First-principles data

[PBEsol] GaAlAsBi (I212121), -1% biaxial strain in the (001) plane: volume per atom = 27 A^3/atom
[PBEsol] hexagonal Pt6MoNb (P-6m2), uniaxially strained by -2% along [0001]: volume per atom = 15 A^3/atom
[PBEsol] monoclinic AlB2N2Sb (Cm): volume per atom = 15 A^3/atom
[r2SCAN] orthorhombic HgNa2SiO4 (C2221): volume per atom = 14 A^3/atom
[PBEsol] Hg3SeTe2 (I-4m2): volume per atom = 33 A^3/atom
[GFN1-xTB (tight binding)] monoclinic Mo2WTaSe8 (Cm): volume per atom = 19 A^3/atom
[PBE+D3(BJ)] rhombohedral In2SeS (R3m): volume per atom = 28 A^3/atom
[PBEsol] orthorhombic VHfSiGe (Pmm2): volume per atom = 16 A^3/atom
[GFN1-xTB (tight binding)] Ga3AlN4 (P3m1), +0.5% biaxial strain in the (0001) plane: volume per atom = 13 A^3/atom
[PBEsol] Fe2Pt3Ni3 (P4mm), -1% uniaxial strain along [001]: volume per atom = 13 A^3/atom
[PET-OMat-S (machine-learned potential)] monoclinic In2Ag2GeS6 (Cc): volume per atom = 24 A^3/atom
[PBE+D3(BJ)] BiTe (P-3m1), -1% biaxial strain in the (0001) plane: volume per atom = 33 A^3/atom; vs lab value: unstrained BiTe (P-3m1): volume = 33.89 Å³/atom (diffraction)
[SevenNet-0 (machine-learned potential)] Ge3Si11 (Imm2), -1.5% uniaxial strain along [100]: volume per atom = 21 A^3/atom
[r2SCAN] tetragonal NbZrSr2O6 (P4/mmm), external pressure of 4 GPa: volume per atom = 13 A^3/atom
[PBE] trigonal InAg2Au (P3m1): volume per atom = 19 A^3/atom
[PBE] monoclinic Al7CuNb2Ta (Cm): volume per atom = 16 A^3/atom